Computed values

When CaMoO4 (Cmcm) is calculated with PBEsol, the volume per atom is 14 Å3/atom. Experiment gives CaMoO4 (I41/a) a volume of 12.98 Å³/atom (diffraction).
When Sn$_{2}$Si$_{7}$C (R3m, no. 160) (-0.75% biaxial strain in the (0001) plane) is calculated with PBEsol, the mean density of states in a window of roughly ±0.2 eV centred on E$_{F}$ is 0.122 states/eV per atom, the E$_{strained}$ − E$_{unstrained}$ is 1.120 meV per atom and the average in-plane stress (tensile positive) is -1.245 GPa.
We ran BLYP on LuCr$_{2}$Si$_{2}$ (I4/mmm, no. 139) (remark: doubtful: it includes the strain energy of another functional's geometry) and found that its formation energy per atom is -0.3 eV/atom.
We ran r²SCAN on Al4PAsSb2 (P-4m2) and found that its lowest optical-branch frequency at the BZ center (negative for an imaginary mode) is 65.55 cm-1.
We ran r²SCAN on MgZrIrCo (F$\bar{4}$3m, no. 216) (+3% biaxial strain in the (110) plane) and found that its computed electronic band gap is 0.0 eV.
When L12 CrPd$_{3}$ (-1.5% uniaxial strain along [001]) is calculated with HSE06, the computed electronic band gap is 0.0 eV.
When Pt$_{4}$Al$_{7}$Sn (P$\bar{4}$3m, no. 215) is calculated with r2SCAN-L, the enthalpy of mixing ΔH$_{mix}$ from the Fm$\bar{3}$m end members PtSn$_{2}$ and PtAl$_{2}$ is 20.55 meV per atom.
When Ag$_{2}$CdVTe$_{4}$ (I$\bar{4}$2m, no. 121) is calculated with r²SCAN, the formation energy per atom is -0.3 eV/atom.
We ran SCAN+rVV10 on Al$_{2}$In$_{3}$P$_{4}$Sb (R3m, no. 160) and found that its mean density of states in a window of roughly ±0.2 eV centred on E$_{F}$ is 0.057 states/eV per atom.
When LiMgP (P6$_{3}$mc, no. 186) is calculated with PBEsol, the Debye characteristic temperature from elastic data is 497.6 K.
We ran PBEsol on NaOsO3 (R-3c) and found that its theoretical density is 8.007 g/cc, its mean distance to the closest neighbouring atom is 2.004 Å, its unit-cell edge length a is 5.361 Å, its c lattice constant is 13.06 Å and its mean bond length between the Os site and its 6 nearest neighbours is 1.931 Å.
When Y$_{2}$ScInN$_{4}$ (Cmmm, no. 65) (+2.4% biaxial strain in the (001) plane) is calculated with TM, the E$_{strained}$ − E$_{unstrained}$ is 16.75 meV per atom and the average in-plane stress (tensile positive) is 8.477 GPa.
When Mg$_{3}$ZnO$_{4}$ (Pm$\bar{3}$m, no. 221) is calculated with SCAN+rVV10, the volume per atom is 9 Å3/atom.
We ran r²SCAN on VTiSiC$_{3}$ (P3m1, no. 156) (at 6 GPa) and found that its relative volume change is -2.816 %.
We ran r²SCAN on Ca$_{4}$BiTe$_{2}$Br (I4/mmm, no. 139) (at 1.5 GPa) and found that its lowest optical-branch frequency at the BZ center (negative for an imaginary mode) is 53.14 cm-1.
When GaAlB$_{2}$N$_{4}$ (R3m, no. 160) is calculated with PBEsol on HSE06 bands + SOC, the orientation-averaged electron mobility at 300 K is 214.5 cm2/V·s, the basal-plane electron mobility at 300 K is 185.3 cm2/V·s, the electron mobility (∥ c, 300 K) is 272.8 cm2/V·s, the one-third of the trace of the hole mobility tensor at 300 K is 28.67 cm2/V·s, the in-plane (ab) hole mobility at 300 K is 41.80 cm2/V·s and the c-axis hole mobility at 300 K is 2.396 cm2/V·s.